According to RPBE, B1 MnO (remark: without LO-TO splitting) has an ω$_{max}$(Γ) of 159 1/cm. In the lab, it shows a highest zone-centre phonon of 293.6 cm⁻¹ (rhombohedrally distorted rock salt, type-II antiferromagnetic, single crystal, 4.3 K, inelastic neutron scattering).
At the r2SCAN+D3 level, 1T-PtS$_{2}$ (space group P-3m1) (remark: without LO-TO splitting) shows an ω$_{max}$(Γ) of 346 1/cm. Measurements on PtS2 (P-3m1) find a highest zone-centre phonon of 343 cm⁻¹ (film, Raman).
At the RPBE level, rock-salt BaSe (space group Fm-3m) (remark: without LO-TO splitting) shows an ω$_{max}$(Γ) of 91 1/cm. As measured, BaSe (Fm-3m) has a highest zone-centre phonon of 100 cm⁻¹ (infrared reflection TO mode).
According to PBEsol, rock-salt NaF (remark: without LO-TO splitting) has an ω$_{max}$(Γ) of 240 1/cm. Measurements on it find a highest zone-centre phonon of 250.5 cm⁻¹.
At the PBE0 level, rock-salt NaBr (space group Fm-3m) (remark: without LO-TO splitting) shows an ω$_{max}$(Γ) of 128 1/cm. Measurements on NaBr (Fm-3m) find a highest zone-centre phonon of 135 cm⁻¹ (film, far-infrared transmission).
At the vdW-DF-cx level, SrFe$_{2}$As$_{2}$ (space group I4/mmm) (remark: without LO-TO splitting) shows an ω$_{max}$(Γ) of 302 1/cm. As measured, it has a highest zone-centre phonon of 264 cm⁻¹ (tetragonal ThCr2Si2 type, 300 K, polarized Raman scattering).
According to r2SCAN+D3, B1 LiCl (remark: without LO-TO splitting) has an ω$_{max}$(Γ) of 213 1/cm. In the lab, LiCl (Fm-3m) shows a highest zone-centre phonon of 201 cm⁻¹ (film, far-infrared transmission).
According to PET-MAD, harmonic, on a structure that the potential relaxed and DFT didn't, α-CsCl (space group Pm-3m) (remark: without LO-TO splitting) has an ω$_{max}$(Γ) of 95 1/cm. As measured, CsCl (Pm-3m) has a highest zone-centre phonon of 101 cm⁻¹ (film, far-infrared transmission).
According to r2SCAN+D3, Ti$_{2}$InC MAX phase (remark: without LO-TO splitting) has an ω$_{max}$(Γ) of 644 1/cm.
At the r2SCAN0 level, alpha-Sn (space group Fd-3m) (remark: without LO-TO splitting) shows an ω$_{max}$(Γ) of 204 1/cm. Measurements on Sn (alpha-Sn, diamond structure, Fd-3m) find a highest zone-centre phonon of 197 cm⁻¹ (film, Raman spectroscopy).
According to r2SCAN0, zircon-type ScPO4 (space group I41/amd) (remark: without LO-TO splitting) has an ω$_{max}$(Γ) of 1124 1/cm.
According to LAK, GaP (remark: without LO-TO splitting) has an ω$_{max}$(Γ) of 351 1/cm. When GaP (F-43m) is measured, the highest zone-centre phonon is 364.8 cm⁻¹ (far-infrared ellipsometry).